Computed values

- cobalt aluminide (CoAl) (Pm-3m), same cell size and shape as RuAl: LAK DOS within ~0.2 eV of EF 0.709 states/eV per atom, mean Fermi velocity ⟨vF⟩ 4.274 10⁵ m/s, highest spin moment of any atom 0.960 μ_B
- LaPtSi (I4₁md): LDA DOS within ~0.2 eV of EF 0.657 states/eV per atom
- CaAg (Cmcm): r²SCAN DOS within ~0.2 eV of EF 0.563 states/eV per atom, mean Fermi velocity ⟨vF⟩ 5.854 10⁵ m/s
- Co₂ZrSi₂ (I4/mmm), -3% isotropic strain within the (110) plane: LDA (VWN) DOS within ~0.2 eV of EF 0.593 states/eV per atom
- CrSe (P63/mmc): LDA (remark: not the ground state) DOS within ~0.2 eV of EF 0.822 states/eV per atom, mean Fermi velocity ⟨vF⟩ 3.082 10⁵ m/s, spin polarization around the Fermi energy 27.60 %, highest spin moment of any atom 2.768 μ_B [measured: ordered moment = 2.9 μB (powder, for Cr, in the basal plane, neutron diffraction)]
- MoB2 (P63/mmc): GGA-PBEsol DOS within ~0.2 eV of EF 0.205 states/eV per atom
- Li₂Be₂CTe (P4mm), pressure: 10 GPa: r2SCAN+D3(BJ) DOS within ~0.2 eV of EF 0.147 states/eV per atom
- WGe2 (I4/mmm), on the lattice of WSi2: r²SCAN DOS within ~0.2 eV of EF 0.137 states/eV per atom
- CuCo₃ (P-6m2), [1-100]–[0001] shear strain: +3.38%: r²SCAN DOS within ~0.2 eV of EF 0.849 states/eV per atom, mean Fermi velocity ⟨vF⟩ 3.190 10⁵ m/s, spin polarization around the Fermi energy -69.35 %, highest spin moment of any atom 1.849 μ_B, energy difference ΔE with respect to the unstrained lattice 2.806 meV atom⁻¹, shear stress τ 2.345 GPa
- Hg₂Sn₂SeTe₃ (P4/mmm): r²SCAN DOS within ~0.2 eV of EF 0.349 states/eV per atom
- B2 HfRu: revTPSS DOS within ~0.2 eV of EF 0.210 states/eV per atom, mean Fermi velocity ⟨vF⟩ 7.790 10⁵ m/s
- KCuAs (P6₃/mmc): revPBE (remark: doubtful) DOS within ~0.2 eV of EF 0.682 states/eV per atom
- GeGa₂Te₄ (I-4m2): GGA-PBE DOS within ~0.2 eV of EF 0.611 states/eV per atom
- Ti₄Si₃Ge (P2/m): r²SCAN DOS within ~0.2 eV of EF 0.500 states/eV per atom
- Fe7Co (C2/m): GGA-PBE DOS within ~0.2 eV of EF 0.792 states/eV per atom, spin polarization around the Fermi energy 27.53 %, highest spin moment of any atom 2.446 μ_B
- Ni₄GeSi₃ (R3), +1% biaxial (0001) strain at constant perpendicular cell length: GGA-PBEsol DOS within ~0.2 eV of EF 0.366 states/eV per atom
- hcp Au (P63/mmc): RPBE DOS within ~0.2 eV of EF 0.316 states/eV per atom, mean Fermi velocity ⟨vF⟩ 12.75 10⁵ m/s
- WReSe4 (P-6m2): rev-vdW-DF2 DOS within ~0.2 eV of EF 0.588 states/eV per atom, spin polarization around the Fermi energy 11.91 %, highest spin moment of any atom 0.339 μ_B
- Si3CGe2 (P3m1), +3% biaxial strain in the (0001) plane: revPBE DOS within ~0.2 eV of EF 0.088 states/eV per atom
- EuGe2-type calcium disilicide: rSCAN DOS within ~0.2 eV of EF 0.157 states/eV per atom, mean Fermi velocity ⟨vF⟩ 6.467 10⁵ m/s
- TiSnSe₂Te₂, 2D form: r²SCAN DOS within ~0.2 eV of EF 0.186 states/eV per atom
- AlPt (P213), on the lattice of MgPt: GGA-PBE (remark: doubtful) DOS within ~0.2 eV of EF 0.213 states/eV per atom
- TiWSi₄ (Amm2), uniaxial strain ε = -2.4% along [001]: GGA-PBEsol DOS within ~0.2 eV of EF 0.491 states/eV per atom, energy difference ΔE with respect to the unstrained lattice 5.861 meV atom⁻¹, uniaxial stress σ (positive in tension) -5.997 GPa
- Cu₂CoGa (Fm-3m): r²SCAN DOS within ~0.2 eV of EF 0.874 states/eV per atom, mean Fermi velocity ⟨vF⟩ 3.012 10⁵ m/s, spin polarization around the Fermi energy -64.16 %, highest spin moment of any atom 1.429 μ_B